DFT results

* orthorhombic Ta₂VNbO₁₀ (Amm2, No. 38), under an applied pressure of 10 GPa: PBE0 calculated smallest direct gap 4.184 eV
* GaAl2As3 (Imm2), -2.4% uniaxial strain along [100]: PBEsol calculated smallest direct gap 1.285 eV
* orthorhombic K₅AuO₂I₂ (Pbam, No. 55), under an applied pressure of 2 GPa: WC calculated smallest direct gap 2.357 eV
* 2H delafossite CuGaO₂: PBE calculated smallest direct gap 1.698 eV [experiment: CuGaO2 (Pna21): band gap = 1.47 eV (powder, diffuse reflectance absorption edge)]
* YGaN2 (P3m1), on the lattice of InGaN2: r²SCAN calculated smallest direct gap 2.295 eV
* tetragonal perovskite KNbO₃, uniaxial strain ∥ [100]: +2%: GW (G0W0 from PBE) calculated smallest direct gap 3.430 eV
* 2H-SiGe: PBE calculated smallest direct gap 0.378 eV
* LaAlS3 (I-4m2): r²SCAN calculated smallest direct gap 0.892 eV